DFT results

rock-salt AgCl (No. 225); r²SCAN; computed widest gap near the Fermi level 1.426 eV; computed gap between filled and empty levels 1.426 eV [observed: band gap = 3.0 eV]
MgZn<sub>2</sub>S<sub>3</sub> (No. 156); HSEsol; computed widest gap near the Fermi level 3.473 eV; computed gap between filled and empty levels 3.473 eV
SrZnPF (No. 129), sulfur substitutional on phosphorus, 1 out of 8; AM05; computed widest gap near the Fermi level 0.958 eV; computed gap between filled and empty levels 0.000 eV
sinoite (Si<sub>2</sub>N<sub>2</sub>O), fluorine substitutional on oxygen, 1 out of 6; GGA-PBE; computed widest gap near the Fermi level 3.778 eV; computed gap between filled and empty levels 0.060 eV
Hf<sub>3</sub>SSe<sub>5</sub> (No. 156); HSEsol; computed widest gap near the Fermi level 0.896 eV; computed gap between filled and empty levels 0.896 eV
In<sub>3</sub>Al<sub>2</sub>P<sub>3</sub>As<sub>2</sub> (No. 8), silicon substitutional on phosphorus (site 1 of 3), with 16.7% silicon; LDA; computed widest gap near the Fermi level 0.612 eV; computed gap between filled and empty levels 0.000 eV
CaMn2O4 (Fddd), Ni substituting for Mn, 1 in 8; WC; computed widest gap near the Fermi level 0.451 eV; computed gap between filled and empty levels 0.236 eV
W<sub>4</sub>S<sub>7</sub>Se (No. 156), neutral sulfur vacancy (site 1 of 7), 48 atoms per supercell; HSE06@PBE; computed widest gap near the Fermi level 0.630 eV; computed gap between filled and empty levels 0.630 eV